First-principles data

DFT (r2SCAN) predicts that zirconium dodecaboride (Fm-3m, #225) has a calculated band gap of 0.00 eV. When ZrB12 (Fm-3m) is measured, the band gap is 0 eV (a metal, no gap).
an optimally tuned hybrid with spin-orbit coupling gives Li2SnSiS4 (I-42m) a calculated band gap of 2.62 eV.
hybrid DFT (HSE06) predicts that MgHgCd₂S₄ (I-42m, #121) has a calculated band gap of 2.17 eV.
hybrid DFT (HSE06) predicts that zircon-type praseodymium orthovanadate (remark: 4f levels left out) has a calculated band gap of 4.53 eV. In experiments on it, the band gap is 3.06 eV (optical absorption).
DFT (r2SCAN) predicts that iridium trioxide (R-3c, #167) has a calculated band gap of 0.00 eV.
DFT (r2SCAN) gives CeCo₉Ge₄ (I4/mcm, #140) a calculated band gap of 0.00 eV.
hybrid DFT (HSE06) predicts that NiVF₆ (R-3, #148) has a calculated band gap of 3.31 eV.
hybrid DFT (HSE06) gives stillwellite-type barium borophosphate a calculated band gap of 7.60 eV.
hybrid DFT (HSE06) gives lithium oxide (Fm-3m, #225) a calculated band gap of 6.64 eV. Experiment gives it a band gap of 8.0 eV.
DFT (r2SCAN) predicts that Ca₂PO₃N (Pnma, #62) has a calculated band gap of 4.62 eV.
r²SCAN+U gives MgCoF₆ (R-3, #148) a calculated band gap of 2.08 eV.
hybrid DFT (HSE06) predicts that LiSbTeO₆ (P-31c, #163) has a calculated band gap of 4.33 eV.
hybrid DFT (HSE06) gives Mg3SeS2 (Cc) a calculated band gap of 4.08 eV.
DFT (r2SCAN) gives Tm2CdIn5 (Pbam) (remark: 4f levels left out) a calculated band gap of 0.00 eV.
DFT (r2SCAN) gives MgIr₆Al₅ (Immm, #71) a calculated band gap of 0.00 eV.
hybrid DFT (HSE06) gives tin diselenide (Fd-3m, #227) a calculated band gap of 1.02 eV. Experimentally, SnSe2 (P-3m1) has a band gap of 1.0 eV.
r²SCANh predicts that gallium(III) selenide (I4₁md, #109) has a calculated band gap of 2.87 eV. As measured, Ga2Se3 (β, Cc) has a band gap of 1.98 eV (300 K, indirect, optical absorption).
hybrid DFT (HSE06) predicts that GeS2 (Fdd2) has a calculated band gap of 3.57 eV. As measured, GeS2 (phase not stated) has a band gap of 3.4 eV.
hybrid DFT (HSE06) predicts that Tl₃BS₃ (P2₁/m, #11) has a calculated band gap of 1.50 eV.
hybrid DFT (HSE06) gives CsBeBr₃ (R3m, #160) a calculated band gap of 5.38 eV.
hybrid DFT (HSE06) gives Ba₃TiO₅ (I4/mcm, #140) a calculated band gap of 4.17 eV.
hybrid DFT (HSE06) gives BaCaTi₂O₆ (P4/mmm, #123) a calculated band gap of 3.32 eV.
an optimally tuned hybrid with spin-orbit coupling predicts that Mg₂Sn₂AsP₃ (C2, #5) has a calculated band gap of 2.00 eV.
G0W0 with spin-orbit coupling predicts that ordered CaTe₀.₂₅Se₀.₇₅ (R3m, #160) has a calculated band gap of 3.77 eV.